Task: estimate the DFT (LDA) result for V2Os [P-3m1].
Answer: calculated bandgap energy 0.0 eV

Task: estimate the MS-B86bl result for C4HN5 [P21/c] (+2.4% biaxial strain in the (010) plane).
Answer: calculated bandgap energy 4.3 eV

Q: What does r2SCAN+rVV10 give for Nb2Sn3SSe9 [P3m1] (+4.5% biaxial strain in the (0001) plane)?
A: The calculated bandgap energy is 0.0 eV.

Q: What does rVV10 give for Cu2TiTe3 [P2_1/m]?
A: The calculated bandgap energy is 0.0 eV.

Q: What does evGW0@r2SCAN give for ReTe2Cl12 [P-1] (+2.4% uniaxial strain along [001])?
A: The calculated bandgap energy is 2.9 eV.

Q: What does HSEsol give for CsKTl2Pb2 [P4mm]?
A: The calculated bandgap energy is 0.0 eV.

Task: estimate the DFT-PBEsol result for post-perovskite MgGeO3 [Cmcm] (at 8 GPa).
Answer: calculated bandgap energy 3.1 eV
In the lab, MgGeO3 (Pbca) at ambient pressure shows an optical gap of 5.68 eV (polycrystal, 295 K, diffuse reflectance).

Q: What does PBEsol+D3(BJ) give for CuGa2SbSe2 [I-4m2]?
A: The calculated bandgap energy is 0.0 eV.

Task: estimate the DFT-r2SCAN result for Ba4RhP [C2/m] (-1.6% biaxial strain in the (001) plane).
Answer: calculated bandgap energy 0.0 eV

Q: What does DFT-HSE06 give for HfRuGe [P-6m2]?
A: The calculated bandgap energy is 0.0 eV.

Q: What does DFT-HSE06 give for Cu2GaAlSe4 [C2]?
A: The calculated bandgap energy is 1.8 eV.
In experiments on CuAl0.5Ga0.5Se2 (alloy), the band gap is 2.21 eV (single crystal, 10 K, from A exciton series, wavelength-modulated reflectivity).

Q: What does PBEsol+DMFT give for VMo2PtSe8 [P2/m]?
A: The calculated bandgap energy is 0.0 eV.

Task: estimate the DFT-HSE06 result for ErPdAs [F-43m] (on the lattice of ErPdSb).
Answer: calculated bandgap energy 0.0 eV

Task: estimate the MS1 result for Si4CSn3 [R3m] (at 3 GPa).
Answer: calculated bandgap energy 0.0 eV

Task: estimate the HISS result for C18H12N2O2 [P-1].
Answer: calculated bandgap energy 2.0 eV
Experiment gives C18H12N2O2 (P-1) an optical gap of 2.1 eV (film, UV-Vis absorption onset).

Task: estimate the PBE0 result for dimorphite (tetraarsenic trisulfide).
Answer: calculated bandgap energy 3.7 eV

Task: estimate the TPSS result for HfZrSn2S8 [P2/m] (+6.75% shear strain between [100] and [010]).
Answer: calculated bandgap energy 0.3 eV

Task: estimate the DFT (LDA) result for NbWS4 [Cm].
Answer: calculated bandgap energy 0.0 eV

Task: estimate the DFT-PBEsol result for Co4Fe [R-3m].
Answer: calculated bandgap energy 0.0 eV

Task: estimate the HISS result for IrRu4Ag [P3m1] (on the lattice of IrCo4Ag).
Answer: calculated bandgap energy 0.0 eV

Q: What does HSE03 give for Ca3SiO [Imma]?
A: The calculated bandgap energy is 0.5 eV.
When it is measured, the band gap is 0.87 eV (powder, diffuse reflectance).

Q: What does DFT-r2SCAN give for SbGa3Se4Te2 [Cm] (-0.8% uniaxial strain along [100])?
A: The calculated bandgap energy is 0.9 eV.

Q: What does DFT-r2SCAN give for Sr2SH2 [P-3m1] (+4.5% shear strain between [1-100] and [0001])?
A: The calculated bandgap energy is 2.2 eV.

Q: What does r2SCANh give for CdZn3Se2Te2 [Pmm2]?
A: The calculated bandgap energy is 1.8 eV.

Q: What does DFT-HSE06 give for AgCuCl6 [R-3] (at 1.5 GPa) (remark: doubtful)?
A: The calculated bandgap energy is 0.3 eV.

Task: estimate the DFT-HSE06 result for PtMo2Se2Te4 [P-6m2] (-1% biaxial strain in the (0001) plane).
Answer: calculated bandgap energy 0.0 eV

Q: What does B1WC give for dolomite-type MgCdC2O6 [R-3] (-4.5% uniaxial strain along [11-20])?
A: The calculated bandgap energy is 5.3 eV.

Q: What does MS1 give for TiNbCo5Ni [Pmm2] (on the lattice of TiNbCo5Al)?
A: The calculated bandgap energy is 0.0 eV.

Q: What does DFT-r2SCAN give for rhombohedral LaFeO3 [R-3c] (-2% uniaxial strain along [11-20])?
A: The calculated bandgap energy is 0.0 eV.

Task: estimate the DFT-HSE06 result for Hf2SnO [Fdd2] (at 6 GPa).
Answer: calculated bandgap energy 0.0 eV

Task: estimate the OFR2 result for AsTe2 [R-3m].
Answer: calculated bandgap energy 0.0 eV

Task: estimate the rVV10 result for C2N4O4Te3 [C2/c] (+2.4% uniaxial strain along [010]).
Answer: calculated bandgap energy 0.4 eV